Calculated properties

DFT (PBEsol) gives Rb2BaO2 (C2/m) an a of 6.884 Å, a b of 3.977 Å and a length of lattice vector c of 10.29 Å.
r2SCAN meta-GGA predicts that MgYTl (P-62m, hexagonal) has an a of 7.530 Å, a length of lattice vector c of 4.630 Å, a calculated density of 6.959 g/cc, an average distance from each atom to its closest neighbor of 3.019 Å and a shortest interatomic distance d$_{min}$ of 2.911 Å. When it is measured, a = 7.505, c = 4.598 Å (diffraction).
r2SCAN meta-GGA predicts that SrAu2Ga2 (P4/nmm) has an a of 4.514 Å and a length of lattice vector c of 10.49 Å.
r2SCAN meta-GGA gives silicon on the indium site (next to 3 As and 1 Sb) in ordered InAs$_{0.875}$Sb$_{0.125}$ (P-4m2, tetragonal) (1 in every 16 substituted) an a of 8.693 Å, a length of lattice vector c of 6.148 Å, an avg. dopant–NN distance (4 neighbors) of 2.471 Å and a ΔV$_{atom}$/V$_{atom}$ of -0.919 %.
HSE06 hybrid DFT gives PNO (P3$_2$, trigonal) an a of 4.740 Å and a length of lattice vector c of 5.236 Å.
r2SCAN meta-GGA predicts that ZrCuGeAs (P4/nmm) has an a of 3.712 Å, a length of lattice vector c of 9.666 Å, a calculated density of 7.538 g/cc, an average distance from each atom to its closest neighbor of 2.607 Å and a shortest interatomic distance d$_{min}$ of 2.503 Å. Experiment gives ZrCuGeAs (P4/nmm) a = 3.716, c = 9.564 Å (single crystal, single-crystal X-ray diffraction).
r2SCAN meta-GGA predicts that calcium on the tin site in cubic tin dioxide (Pa-3, cubic) (1 in every 16 substituted) has an a of 5.131 Å, an avg. dopant–NN distance (6 neighbors) of 2.266 Å and a ΔV$_{atom}$/V$_{atom}$ of 1.793 %.
r2SCAN meta-GGA predicts that HgCoC4N4Se4 (I-4) has an a of 11.26 Å and a length of lattice vector c of 4.880 Å. In experiments on it, a = 11.281 Å (X-ray diffraction).
DFT (PBEsol) predicts that a (010) thin film of TiNiCu$_2$ (around 8 Å in thickness, indices relative to the ordered structure's axes) has an a of 5.067 Å, a b of 5.536 Å, an average distance from each atom to its closest neighbor of 2.398 Å and a thickness d from the bottommost to the topmost atom of 5.682 Å.
r2SCAN meta-GGA predicts that PdAu$_3$In$_3$Sn$_3$ (P3m1, trigonal) has an a of 4.458 Å and a length of lattice vector c of 13.33 Å.
HSE06 hybrid DFT predicts that Sn substituting for Be in orthorhombic BeSiN2 (Pna21) (1 in 8) has an a of 5.065 Å, a b of 5.820 Å, a length of lattice vector c of 4.779 Å, an avg. dopant–NN distance (4 neighbors) of 2.160 Å and a ΔV$_{atom}$/V$_{atom}$ of 6.307 %.
r2SCAN meta-GGA gives Zr$_6$IrTe$_2$ (P-62m, hexagonal) an a of 7.821 Å, a length of lattice vector c of 3.705 Å, a calculated density of 8.416 g/cc, an average distance from each atom to its closest neighbor of 2.860 Å and an average distance d$_{avg}$ from Te to the 9 nearest atoms of 3.006 Å.
DFT (PBEsol) gives zinc on the gold site (11-fold site) in MgAu$_7$Al$_2$ (Fmmm, orthorhombic) (1 in every 21 substituted) an a of 6.039 Å, a b of 6.044 Å, a length of lattice vector c of 19.25 Å, an avg. dopant–NN distance (11 neighbors) of 2.849 Å and a ΔV$_{atom}$/V$_{atom}$ of -0.220 %.
r2SCAN meta-GGA predicts that gallium on the indium site (site 2 of 2) in In$_2$Al$_5$As$_5$Sb$_2$ (Cm, monoclinic) (1 in every 6 substituted) has an a of 7.251 Å, a b of 4.186 Å, a length of lattice vector c of 24.04 Å, an avg. dopant–NN distance (4 neighbors) of 2.514 Å and a ΔV$_{atom}$/V$_{atom}$ of -1.071 %.
HSE06 hybrid DFT predicts that Sr substituting for Ba in BaTeS3 (Pnma) (25% Sr) has an a of 7.516 Å, a b of 6.957 Å, a length of lattice vector c of 10.95 Å, an avg. dopant–NN distance (9 neighbors) of 3.346 Å and a ΔV$_{atom}$/V$_{atom}$ of -1.685 %.
r2SCAN meta-GGA predicts that platinum on the tantalum site (site 2 of 2) in TaIr (Pmma, orthorhombic) (1 in every 12 substituted) has an a of 13.75 Å, a b of 2.848 Å, a length of lattice vector c of 4.818 Å, an avg. dopant–NN distance (12 neighbors) of 2.798 Å and a ΔV$_{atom}$/V$_{atom}$ of -0.873 %.